Simulation summary

C2H6N10S2 (space group P-1), at 6 GPa | r²SCAN+D3(BJ) | lowest optical phonon at the zone centre (negative if imaginary) 129.7 cm⁻¹
Pd5Si3 (space group Cmmm) | PET-OMat-S (machine-learned potential) | energy of formation -0.46 eV per atom
TaSrH₇ (space group P2₁/m), at 9 GPa | PET-OMat-S (machine-learned potential) | volume 8.5 Å³ per atom
GaPt₂Sc (space group Cmcm) | DFT (PBEsol) | elastic Debye temperature 267.9 K
Ni₄MnY₂As₃ (space group P-4m2) | DFT (PBEsol) | energy of formation -0.75 eV per atom
BiPtTlO₆ (space group P312) | DFT (PBEsol) | energy of formation -0.78 eV per atom
CuCo3Al2 (space group P4/mmm) | PBEsol+SOC | net moment 0.17 μB per atom
CoIrSr₂Si₂ (space group P-4m2) | optB88-vdW | elastic constant C33 30.25 GPa | elastic constant C44 31.86 GPa | Poisson's ratio (Hill average) 0.187 | longitudinal speed of sound in a polycrystal 3.881 km/s | transverse speed of sound in a polycrystal 2.409 km/s | elastic Debye temperature 279.5 K
GaPt₂Fe (space group P4/mmm) | DFT (r2SCAN) | volume 14.3 Å³ per atom
RhMnZr₂ (space group Immm) | DFT (PBEsol) | energy of formation -0.46 eV per atom
Pd₆MnMg (space group I4mm) | BEEF-vdW | net moment 0.60 μB per atom
KBrF₂ (space group R-3m) | MGGAC | mean electron mass 1.06 electron masses
Si₂C₃ (space group Imm2), at 1 GPa | r²SCAN+rVV10 | volume 10.2 Å³ per atom
Ga₃NbHf₄ (space group I4/mmm) | DFT (PBEsol) | reflectance at 589 nm 61.08 % | refractive index at 589 nm 4.361 | extinction coefficient at 589 nm 4.010 | refractive index at 193 nm 1.385 | extinction coefficient at 193 nm 2.236
N (space group P21), at 2 GPa | HSE06+D3 | calculated band gap 8.94 eV [experimental value: N2 (Pa-3): optical gap = 8.5 eV (film, 6 K, VUV absorption)]
NiPd₂Fe₈Mn (space group Pmm2), uniaxial strain ε = -1.2% along [001] | DFT (PBEsol) (remark: doubtful) | lattice constant a 3.580 Å | lattice constant b 3.638 Å | lattice constant c 10.66 Å | density 9.248 g/cm³ | mean distance to the nearest neighbour 2.485 Å | shortest distance from Pd to its first shell of neighbours 2.537 Å